DFT results

[HSE06@PBE] (100) ZrSiO4 surface (I-4m2, tetragonal), film thickness 9.3 Å: electron affinity (EA) = 2.22 eV
[BLYP] (100) θ-Al2O3 surface (C2/m, monoclinic), film thickness 11.6 Å: electron affinity (EA) = 2.27 eV; vs experiment: Al2O3 (amorphous): electron affinity 3 eV
[LDA] ordered Al0.5Ga0.5Te, freestanding sheet: electron affinity (EA) = 3.92 eV
[r2SCAN] (010) Ga3AlN3P surface (Cm, monoclinic), film thickness 6.7 Å: electron affinity (EA) = 3.52 eV
[PBE] (100) ordered PbS0.75Te0.25 surface (C2/m, monoclinic), film thickness 7.1 Å: electron affinity (EA) = 4.78 eV
[HSE06@PBE] (100) ordered GaP0.4As0.6 surface (Imm2, orthorhombic), film thickness 5.9 Å: electron affinity (EA) = 4.64 eV
[r2SCAN+D4] (10-10) Na2ThF6 surface (P-62m, hexagonal), film thickness 10.4 Å: electron affinity (EA) = 1.11 eV
[PBE] Sb2S3, freestanding sheet: electron affinity (EA) = 4.27 eV
[MS2] (001) NaCl-type SnSe surface, film thickness 11.9 Å: electron affinity (EA) = 3.64 eV; vs experiment: SnSe (orthorhombic (GeS-type, Pnma)): electron affinity 4.03 eV ((100) face, photoemission plus optical absorption)
[LDA] AgAlTe2 (I-42d), (110) surface, 11.0 Å film: electron affinity (EA) = 4.18 eV
[HSE06@PBE] (11-20) hexagonal Y2O2S surface, film thickness 3.8 Å: electron affinity (EA) = 1.86 eV
[PBE] (100) TiBrCl surface (P4/nmm, tetragonal), film thickness 6.9 Å: electron affinity (EA) = 3.47 eV